Calculated properties

crystal, symmetry, case, method, V/N [Å^3/atom], experiment
chalcopyrite copper aluminum diselenide, -, -1.5% equibiaxial strain in (100), DFT-r2SCAN, 21.3, unstrained CuAlSe2 (I-42d): volume = 21.54 Å³/atom (diffraction)
LiAgAl2Se4, I-4, -, DFT-PBEsol, 23.4, -
AgZnIn₂, R3̄m, -, DFT-r2SCAN, 20.6, -
B5P2AsSb2, R3m, R3m order with 12% unlike pairs, PET-OMAD-S (machine-learned potential), 14.4, -
NaCl-type tin monosulfide, -, -, MACE-MPA-0 (machine-learned potential), 25.1, volume = 24.39 Å³/atom (diffraction)
Sn₂WMoS₈, P3m1, -, MACE-MPA-0+D3(BJ) (machine-learned potential), 19.4, -
VCrB₂, Amm2, -, TM, 8.5, -
Sn₆C₅Si₅, P3m1, -, DFT-r2SCAN, 18.3, -
CaAgPb₂, P4/nmm, -, DFT (LDA), 24.9, -
Ge3Si3N8, R3, -1.5% biaxial strain in the (0001) plane, DFT-PBEsol, 10.2, -
C₃BrN, P2₁/m, P = 4 GPa, PBEsol+D3, 14.3, -
In₂GaAlN₄, Imm2, +2% equibiaxial strain in (001), DFT-PBEsol, 13.4, -